Simulation summary

Formula & Symmetry & experiment & Method & Remark & Result \\
\hline
Sc$_2$VZn & P4/mmm & - & DFT-PBEsol & not the ground state; doubtful & elastic Debye temperature θ$_D$ 376.9 K \\
Si$_2$S$_3$O & C2 & - & AM05 & - & average volume per atom 20.8 Å³/atom \\
beta′-molybdenum trioxide & P2$_1$/c & MoO3 (orthorhombic alpha-MoO3, Pnma): smallest direct gap = 3.2 eV (nanostructure, diffuse reflectance spectroscopy) & rev-vdW-DF2 & - & theoretical minimum direct energy gap 1.363 eV \\
In2Al2NP3 & Amm2 & - & hybrid DFT (HSE06) & - & average volume per atom 19.9 Å³/atom \\